1. BaAuAl6 (space group P4/mmm): PET-OMAD-S (machine-learned potential) bulk modulus K 66 GPa
2. LiCdAs (space group R-3m): DFT-LDA (remark: doubtful: it includes the strain energy of another functional's geometry) formation energy per atom -0.29 eV/atom
3. RbK2Cu3P2 (space group R-3m): HSE06 hybrid DFT computed band gap 2.11 eV
4. TiAl5 (space group Amm2): WC N(E) within ~0.2 eV of EF 0.584 states/eV per atom
5. TaNiB (space group Cmcm): r2SCAN meta-GGA atomic volume 11.0 Å3/atom
6. ordered Sn0.25Ge0.75O2 (space group Cmmm): DFT (PBEsol) Hill shear modulus 116.0 GPa, VRH-averaged elastic modulus E 295.4 GPa, Poisson's ratio (Voigt–Reuss–Hill average) 0.273, isotropic aggregate VP 7.644 km s⁻¹, polycrystalline shear wave velocity 4.270 km s⁻¹
7. Cu3Au-type TiPt3, -1% axial strain in the [111] direction: HSE06 hybrid DFT N(E) within ~0.2 eV of EF 0.204 states/eV per atom, avg. Fermi velocity vF 3.714 10⁵ m/s, E_strained − E_unstrained 1.867 meV atom⁻¹, σ (uniaxial, tension positive) -4.000 GPa
8. lime (CaO): PET-MAD-S 1.6 (machine-learned potential) atomic volume 13.8 Å3/atom [experiment: volume 13.92 Å³/atom (300 K, diffraction)]
9. Co4Ti3Al (space group Im-3m), keeping the Co4Ti3Fe lattice: vdW-DF-cx N(E) within ~0.2 eV of EF 0.928 states/eV per atom, spin polarization around the Fermi energy 21.02 %, maximum local spin moment 0.461 μ_B
10. ordered PtSe0.5S0.5 (space group Fmmm): DFT (PBEsol) ω_max(Γ) of the simulation cell 400.1 1/cm, ΔE_mix vs. P42/mmc PtS and P42/mmc PtSe 23.77 meV atom⁻¹
11. Ba2MgTeO6 (space group Fm-3m): DFT (PBEsol) (remark: doubtful) directionally averaged hole effective mass (harmonic mean) 1.190 m0
12. WGe2 (space group I4/mmm), -0.5% axial strain in the [110] direction: r2SCAN meta-GGA atomic volume 15.0 Å3/atom